{"formula": "γ′-Ni3Al", "sg": "Pm-3m", "case": "+1.6% (001) biaxial strain", "xc": "r²SCAN+rVV10", "density of states within about 0.2 eV of the Fermi level [states/eV per atom]": 0.561, "mean Fermi velocity [10⁵ m/s]": 3.110, "spin polarisation near the Fermi level [%]": -62.16, "largest spin moment on one atom [μB]": 0.366, "energy relative to the unstrained cell [meV/atom]": 3.912, "mean in-plane stress, positive in tension [GPa]": 3.429, "measured": "unstrained Ni3Al (cubic Cu3Au type (L1_2), Pm-3m): ordered moment = 0.075 μB (for Ni, magnetisation)"}
{"formula": "cubic Ni2GeO4", "sg": "Fd-3m", "case": "-1% (001) biaxial strain", "xc": "HSE06", "net magnetic moment [μB/atom]": 0.6}
{"formula": "tetragonal Ba2Co2OSe2F2", "sg": "I4/mmm", "xc": "PBEsol", "remark": "without LO-TO splitting", "highest zone-center phonon frequency [cm-1]": 331}
{"formula": "tetragonal BaLaS2F", "sg": "P4/nmm", "case": "+0.5% (100) biaxial strain", "xc": "PET-OMat-S (machine-learned potential)", "energy relative to the unstrained cell [meV/atom]": 0.404, "mean in-plane stress, positive in tension [GPa]": 0.472}